Computed values

crystal  space group  system  theory  remark  result  observed
Sr2ZnNSb  P21/m  Al substituting for Zn, 1 in 8  BLYP  doubtful  cell spin magnetic moment 0.063 μ_B; maximum site-projected spin moment 0.001 μ_B  -
Re2SSe2Te  P-1, #2  two-dimensional (2D) nanosheet, N = 2 layers  HSE06+D3  -  ionisation energy 5.50 eV  -
Ta4Pt  I4/m, #87  (100) face, 10.6-Å-thick slab  r2SCAN  -  mean density of states in a window of roughly ±0.2 eV centred on E_F 0.737 states/eV per atom  -
CmPd3  Pm-3m, #221  neutral Cm vacancy, periodic cell with 32 atoms  r2SCAN  doubtful  mean density of states in a window of roughly ±0.4 eV centred on E_F 0.680 states/eV per atom  -
ScAlN2  P4mm, #99  zirconium-on-scandium substitution (site 1 of 3), substituted fraction x = 1/12  PBEsol  -  energy of substitution 0.53 eV  -
ZrP2O6F2  -  hydrogen-on-fluorine substitution in a sheet, substituted fraction x = 1/6  HSE06  -  cell length a 5.446 Å; thickness excluding van der Waals radii 6.270 Å; mean nearest-neighbor distance d_NN of the dopant site 1.394 Å; per-atom area change ΔA/A_0 -0.008 %  -
Pt3Se4Te2  R3, #146  antimony-on-tellurium substitution (site 2 of 2), substituted fraction x = 1/8  r2SCAN+D3(BJ)  -  energy of substitution -0.09 eV  -
Ca3AgGa3Sn2  P-62m, #189  (10-10) face, 12.5-Å-thick slab  PBEsol  doubtful  mean density of states in a window of roughly ±0.2 eV centred on E_F 0.397 states/eV per atom  -
La2Ni2GeAs  Amm2  -  r2SCAN  -  calculated bandgap energy 0.00 eV  -
Cd2HgO3  Cm, #8  neutral mercury vacancy, periodic cell with 30 atoms  PBEsol  doubtful: the moment doesn't fit the electron count, so bands are partly filled on this k-mesh  cell spin magnetic moment 1.481 μ_B; maximum site-projected spin moment 0.167 μ_B  -
kagome-staircase Ni3V2O8  -  -  vdW-DF-cx  -  maximum site-projected spin moment 1.503 μ_B  ordered moment 2.4 μB (single crystal, for Ni, 0.1 K, single-crystal neutron diffraction)
Mg2ZnSn5O8  Pmm2  -  rVV10  -  formation energy per atom -1.64 eV per atom  -